Calculated properties

r²SCAN+D3(BJ)-ATM+SOC predicts that A15 W<sub>3</sub>Si (#223) has a formation energy of -0.05 eV/atom. PET-OMat-S (machine-learned potential) gives Ba<sub>3</sub>SrCa<sub>4</sub>Sn<sub>2</sub>Si<sub>2</sub> (#1) (2 + 2 superlattice) a formation energy of -0.54 eV/atom. Experimentally, TiAg (P4/nmm) has a formation enthalpy of -3.199 kJ/mol (powder, direct synthesis calorimetry). DFT (PBEsol) gives TiAg (#51) a formation energy of 0.05 eV/atom. r²SCAN+D3(BJ) predicts that TiPt<sub>2</sub>Se<sub>3</sub>S<sub>3</sub> (#146) (1 + 1 superlattice) has a formation energy of -0.73 eV/atom. DFT (LDA) gives ZrScAl (P3m1) (2 + 2 superlattice) a formation energy of -0.37 eV/atom. DFT (PBEsol) predicts that Mn<sub>2</sub>FeIr<sub>2</sub>CoGa<sub>2</sub> (#115) has a formation energy of -0.24 eV/atom. DFT (PBEsol) gives MoWV8 (P4/n) (2 + 2 superlattice) a formation energy of -0.04 eV/atom. mBEEF predicts that TaRhAu (#107) (remark: doubtful: it includes the strain energy of another functional's geometry) has a formation energy of -0.42 eV/atom. DFT (PBEsol) gives Hf2Ti2In2AlGa (Pmm2) (1 + 1 superlattice) a formation energy of -0.33 eV/atom. optPBE-vdW gives BaNiPdGa (#11) (2 + 2 superlattice) (remark: doubtful: it includes the strain energy of another functional's geometry) a formation energy of -0.51 eV/atom. DFT (PBEsol) gives LuScSe<sub>4</sub> (#99) (1 + 1 superlattice) a formation energy of -1.42 eV/atom. PET-OMat-S (machine-learned potential) gives Nb<sub>2</sub>SnSiAs<sub>2</sub> (#115) (1 + 1 superlattice) a formation energy of -0.31 eV/atom.